Computed values

rev-vdW-DF2 gives KSnAs (P63mc) a volume of 32.4 Å³ per atom. Experimentally, it has a volume of 31.13 Å³/atom (diffraction). DFT (LDA) predicts that rock-salt CaTe (Fm3̄m, No. 225) has a formation energy of -1.70 eV per atom. In the lab, it shows a formation enthalpy of -263.6 kJ/mol (B1, 298.15 K). DFT-PBEsol gives Ba₇Sr (Fm3̄m, No. 225) a density of states within about 0.4 eV of the Fermi level of 1.662 states/eV per atom, a shear modulus (Hill average) of 4.29 GPa, a Young's modulus (Hill average) of 11.04 GPa, an elastic constant C11 of 9.83 GPa, an elastic constant C12 of 8.08 GPa and an elastic constant C44 of 10.47 GPa. GFN1-xTB (tight binding) predicts that wurtzite BN (remark: doubtful) has a mean electron effective mass of 1.34 electron masses. PET-OMAD-S (machine-learned potential) gives Ga₃PSb₂ (Imm2, No. 44) a formation energy of -0.19 eV per atom. DFT-r2SCAN gives CuAu-ordered Ga₂PAs (biaxially strained by +1.5% in the (001) plane) an energy relative to the unstrained cell of 4.025 meV/atom and a mean in-plane stress, positive in tension of 1.956 GPa. HSE06@PBE gives low quartz (SiO₂) (pressure: 4 GPa) a computed band gap of 7.99 eV. Experimentally, SiO2 (quartz, P3121) at ambient pressure has a band gap of 9.0 eV (approximate). vdW-DF2 gives WMoGeSi (Pmm2, No. 25) a volume of 16.8 Å³ per atom. HSE03 predicts that Nowotny–Juza LiMgAs (pressure: 20 GPa) has a computed smallest direct gap of 3.885 eV. DFT (LDA) predicts that RhCu (P3m1) has a density of states within about 0.2 eV of the Fermi level of 1.000 states/eV per atom and a mean Fermi velocity of 3.532 10⁵ m/s. DFT-PBEsol gives B2 PdBe an elastic constant C44 of 89.58 GPa, a Poisson's ratio (Hill average) of 0.334, a longitudinal speed of sound in a polycrystal of 5.739 km/s, a transverse speed of sound in a polycrystal of 2.865 km/s and an elastic Debye temperature of 430.8 K. DFT (LDA) predicts that TiNbAl₂ (I4̄m2, No. 119) has a density of states within about 0.2 eV of the Fermi level of 0.683 states/eV per atom and a mean Fermi velocity of 3.248 10⁵ m/s. PBEsol+D3 gives LiISe3 (P63) a formation energy of -0.26 eV per atom. DFT-r2SCAN predicts that fluorite-type AuGa₂ (under uniaxial strain of +2.4% in the [001] direction) (remark: without LO-TO splitting) has a highest zone-center phonon frequency of 152 cm⁻¹. DFT-r2SCAN predicts that BaAgTeF (P4/nmm, No. 129) (remark: doubtful: it includes the strain energy of another functional's geometry) has a formation energy of -2.16 eV per atom. DFT-PBEsol predicts that LaPt5 (P6/mmm) has a density of 16.87 g/cm³, a mean distance to the nearest neighbour of 2.754 Å, a lattice constant a of 5.379 Å, a lattice constant c of 4.377 Å and a mean distance from the Pt site to its first shell of neighbours of 2.685 Å. Measurements on it find a = 5.39, c = 4.38 Å (quoted from Pearson's handbooks).